Simulation summary

GGA-PBEsol gives a (11-20)-oriented surface of CrN<sub>4</sub>Ti<sub>3</sub> in R-3m, rhombohedral (5.9 Å film) (remark: doubtful) a magnetization M of 0.04 μ_B/atom. r²SCAN gives a (110) slab of Ni<sub>2</sub>PdZn<sub>3</sub> (about 8 Å thick, with Mn for the outermost Ni) a magnetization M of 0.70 μ_B/atom. r²SCAN gives a (110)-oriented surface of Fe<sub>2</sub>MnNi<sub>3</sub> in Amm2, orthorhombic (3.7 Å film) a magnetization M of 2.14 μ_B/atom. GGA-PBEsol predicts that a (010)-oriented surface of F<sub>4</sub>LiMn in P2<sub>1</sub>/c, monoclinic (9.3 Å film) has a magnetization M of 0.67 μ_B/atom. MS-PBEl predicts that As<sub>2</sub>LaU in P4/mmm, tetragonal has a magnetization M of 0.64 μ_B/atom. r²SCAN gives the (001) surface of rock-salt CrN in Fm-3m (4.1 Å film) (remark: not the ground state; doubtful) a magnetization M of 1.50 μ_B/atom. HSE predicts that a (010) slab of Co<sub>3</sub>IrRu (about 7 Å thick (on the ordered crystal's own axes)) has a magnetization M of 1.75 μ_B/atom. PBEsol+SOC predicts that AlCoMn<sub>2</sub> in P4mm, tetragonal has a magnetization M of 1.67 μ_B/atom. Measurements on AlCoMn2 (F-43m) find a net moment of 0.482 μB/atom (on a polycrystal). r²SCAN predicts that CoNi<sub>3</sub> in P4/mmm, tetragonal has a magnetization M of 0.96 μ_B/atom. When Co0.25Ni0.75 (alloy, Fm-3m) is measured, the saturation moment per atom is 0.89 μB. r²SCAN predicts that the (10-11) surface of CoCu in R-3m (4.3 Å film) has a magnetization M of 0.94 μ_B/atom. MGGAC predicts that Al<sub>4</sub>FeLa<sub>2</sub>Ni<sub>2</sub>Ru in P-4m2, tetragonal has a magnetization M of 0.20 μ_B/atom. GGA-PBEsol gives a (111)-oriented surface of Cu3Au-type MnPd<sub>3</sub> (6.7 Å film) a magnetization M of 1.17 μ_B/atom. HSE gives a (010)-oriented surface of Al<sub>5</sub>NiRh<sub>6</sub> in Cmmm, orthorhombic (12.6 Å film) a magnetization M of 0.17 μ_B/atom. LDA predicts that A-type Ho<sub>2</sub>O<sub>3</sub> (remark: not the ground state) has a magnetization M of 1.60 μ_B/atom. HSE gives the (010) surface of FeBi2F8 in C2/m (7.3 Å film) a magnetization M of 0.36 μ_B/atom. PBEsol+D4 predicts that a (001)-oriented surface of NaCl-type NpS (13.5 Å film) has a magnetization M of 1.94 μ_B/atom.